Simulation summary

[DFT (PBEsol)] TlScS2 [P63/mmc], +1% biaxial strain in the (0001) plane: lattice constant a = 3.766 Å, lattice constant c = 14.64 Å, density = 5.789 g/cm³, mean distance to the nearest neighbour = 2.724 Å, shortest distance from Sc to its first shell of neighbours = 2.586 Å, longest distance from Sc to its first shell of neighbours = 2.586 Å; vs lab value: unstrained TlScS2 (P63/mmc): a = 3.761, c = 14.942 Å (powder)
[DFT (PBEsol)] rock-salt ScN, +1% equibiaxial strain in (111): energy relative to the unstrained cell = 3.370 meV/atom, mean in-plane stress, positive in tension = 4.796 GPa
[MACE-MPA-0 (machine-learned potential)] FeIr2Ni4Ge [P4/mmm], -1% biaxial strain in the (100) plane: volume = 12.2 Å³/atom
[DFT (PBE)] In4AsPSb2 [Pm], +1% uniaxial strain along [100]: lattice constant a = 6.391 Å, lattice constant b = 4.475 Å, lattice constant c = 8.986 Å, density = 5.225 g/cm³, mean distance to the nearest neighbour = 2.684 Å, shortest distance from In to its first shell of neighbours = 2.595 Å
[DFT (PBEsol)] rhombohedral AgCuTa2O6 [R32, no. 155], +1% strain applied along the [0001] axis: lattice constant a = 5.297 Å, lattice constant c = 14.20 Å, density = 9.088 g/cm³, mean distance to the nearest neighbour = 2.026 Å, shortest distance from Ag to its first shell of neighbours = 2.254 Å, longest distance from Ag to its first shell of neighbours = 2.254 Å
[vdW-DF-cx] MnHfO2Br2 [Cmm2] (remark: doubtful): mean electron effective mass = 3.01 m_e
[DFT (PBE)] BiIn2SbTe6, atomically thin sheet, uniaxial Δa/a_0 = +2%, with a the shortest lattice vector: transverse strain in the plane = -1.002 %
[TASK] cubic K2Se [Fm-3m, no. 225], lattice fixed to that of K2Te: mean electron effective mass = 0.43 m_e